Crystal  Space group  System  Theory  Remark  Result  expt.
ZnHgSSe  P3m1  +3% biaxial strain in the (0001) plane  PET-MAD-S 1.6+D3(BJ) (machine-learned potential)  -  volume per atom 25 Å³/atom  -
Al2In  R-3m  -  r²SCAN  -  volume per atom 23 Å³/atom  -
NbTaGa2Ba2O10  P-1  +1.2% biaxial strain in the (001) plane  DD-r2SCANH+SOC  -  computed E_gap 5.6 eV  -
BaGaAlSe4  P4/nbm  +1.5% biaxial strain in the (001) plane, other dimensions held  rVV10  -  energy difference ΔE with respect to the unstrained lattice 2.708 meV/atom; ⟨σ∥⟩ (tension positive) 0.936 GPa  -
SnSr6SiO2  Fm-3m  -  optPBE-vdW  -  formation enthalpy -1.6 eV per atom  -
Al5Nb  Cm  -  HSE  -  computed E_gap 0.0 eV  -
Bi3Au2CuCa6  Immm  -  GGA-PBEsol  -  bulk elastic modulus 46 GPa  -
SnMg4SiO8  I-4  -  rigid-ion Morse (force field)  -  single-crystal elastic constant C44 43.03 GPa; VRH Poisson's ratio 0.380  -
B-tantalum pentoxide  -  -1.5% biaxial strain in the (001) plane  HISS  -  computed minimum direct band gap 5.860 eV  unstrained Ta2O5 (Amm2): band gap 4.0 eV (powder, diffuse reflectance)
Ba2Se3  Cmc21  -  r²SCAN  -  lattice parameter a 8.597 Å; b 9.165 Å; c lattice constant 8.496 Å; mass density 5.076 g/cm^3; average nearest-neighbor distance ⟨dNN⟩ 2.922 Å; ⟨dNN⟩ for Se 2.740 Å  -
GaZr2P  R-3m  -  r2SCAN+SOC  -  density of states N(E) averaged over approximately EF ± 0.2 eV 0.232 states/eV per atom; ⟨vF⟩ 3.693 10⁵ m/s  -
K2RbF3  Immm  -  LDA  -  lowest zone-centre optic mode frequency (negative when imaginary) -80.87 cm-1  -
SnGe6Si  P3m1  at 0.5 GPa  GFN1-xTB (tight binding)  -  computed E_gap 0.0 eV  -
Bi4InTl3Ba4  Cm  -  GGA-PBEsol  -  formation enthalpy -0.6 eV per atom  -
HgAg2GeTe4  I-42m  -  MACE-MPA-0 (machine-learned potential)  -  volume per atom 34 Å³/atom  -
CdCuAgGeSeS3  P1  -  GGA-PBEsol  -  computed E_gap 0.2 eV  -
K4Ta3NbO12  Im-3m  -  r²SCAN  without LO-TO splitting  maximum zone-center phonon frequency (no LO-TO splitting) 891 cm-1  -
WC-type ZrS  P-6m2  +2% biaxial strain in the (10-10) plane  LDA  without LO-TO splitting  maximum zone-center phonon frequency (no LO-TO splitting) 328 cm-1  -
MgCdGe2Bi4  I-4  -  GGA-PBEsol  -  volume per atom 34 Å³/atom  -
Pb2Cd2SeTe3  P3m1  -  sX-LDA  -  computed E_gap 1.5 eV  -
Ta2WCN2  Pm  -  r2SCAN+SOC  -  formation enthalpy -0.7 eV per atom  -
BeMgCsBr5  P1  on the lattice of CsMgBeCl5  PET-MAD-S 1.6 (machine-learned potential)  -  lowest zone-centre optic mode frequency (negative when imaginary) 46.97 cm-1  -
Co2Ti2Dy  I4/mmm  +1.5% uniaxial strain along [100], other dimensions held  PBEsol+U+SOC  -  highest spin moment of any atom 4.929 Bohr magnetons  -
titanium tritelluride  P21/m  -  rVV10  -  density of states N(E) averaged over approximately EF ± 0.4 eV 0.417 states/eV per atom; modulus of rigidity (Hill average) 13.89 GPa; aggregate Young's modulus Y (VRH) 36.85 GPa; maximum zone-centre vibrational frequency of the computational cell 237.3 cm-1; VRH Poisson's ratio 0.326  -
PdBaTe2  I-4m2  -  HSE  -  density of states N(E) averaged over approximately EF ± 0.2 eV 0.283 states/eV per atom; ⟨vF⟩ 5.359 10⁵ m/s  -
Nb2W2S4Te3Se  Pm  -  r2SCAN+rVV10  -  formation enthalpy -0.7 eV per atom  -
boron nitride  Fmm2  at 0.5 GPa  r2SCAN+rVV10  -  distance from nitrogen to the furthest atom in its first coordination sphere 1.444 Å; volumetric strain -1.231 %  -
CoZr2  I4/mcm  -  GGA-PBEsol  without LO-TO splitting  maximum zone-center phonon frequency (no LO-TO splitting) 207 cm-1  -
GaMn3  Fm-3m  -  LDA  -  volume per atom 11 Å³/atom  -
Co2CdP2  I4/mmm  +0.75% biaxial strain in the (100) plane  MACE-MPA-0 (machine-learned potential)  without LO-TO splitting  maximum zone-center phonon frequency (no LO-TO splitting) 385 cm-1  -
Cu3Au2  I4/mmm  at 3 GPa  r²SCAN  -  volume per atom 14 Å³/atom  -
SnVTa  Imma  -  MACE-MPA-0 (machine-learned potential)  -  volume per atom 18 Å³/atom  -